Simulation summary

Within PET-OMAD-S (machine-learned potential), LuCN2F (No. 63) (remark: doubtful: it relaxed to a cell whose proportions differ from the given one's by over 8%) is found to have a volume of 11.5 A^3/atom.

YCu2GeP (No. 107) was studied in GGA-PBEsol, where its volume equals 15.5 A^3/atom.

Hg3SeTe2 (I-4m2) was studied in PBEsol+D3(BJ), where its volume equals 31.9 A^3/atom.

As measured, SrGeO3 (C2/c) has a volume of 15.91 Å³/atom (293 K, diffraction). Within GGA-PBEsol, cubic strontium metagermanate is found to have a volume of 11.0 A^3/atom.

Within rVV10, LaCl2I (No. 166) is found to have a volume of 31.0 A^3/atom.

Within HSE, BaAuO2 (C2/m) is found to have a volume of 18.0 A^3/atom.

Within GGA-PBEsol, LiCu3 (No. 221) is found to have a volume of 11.4 A^3/atom.

Within MACE-MPA-0+D3(BJ) (machine-learned potential), ScBrI2 (No. 12) is found to have a volume of 35.1 A^3/atom.

Within r²SCAN, Cs2Ac2SeS3 (No. 6) is found to have a volume of 36.2 A^3/atom.

Experimentally, Mg3BN3 (P63/mmc) has a volume of 12.46 Å³/atom (diffraction). magnesium boronitride (No. 123) was studied in r²SCAN, where its volume equals 10.6 A^3/atom.

Within HSE, CaPdN (No. 131) is found to have a volume of 16.7 A^3/atom.

Within r2SCAN+rVV10, HfZr4Se10 (P-3m1) (+1% uniaxial strain along [11-20]) is found to have a volume of 25.7 A^3/atom.

Sn3Ge3S2Se2Te2 (No. 8) was studied in GGA-PBEsol, where its volume equals 25.0 A^3/atom.

Mo4Al3 (No. 139) was studied in GGA-PBEsol, where its volume equals 15.1 A^3/atom.

Within HSE, L21 Co2FeSn is found to have a volume of 13.4 A^3/atom.

Within LDA+U, AuCrO2 (No. 194) (remark: not the ground state) is found to have a volume of 11.7 A^3/atom.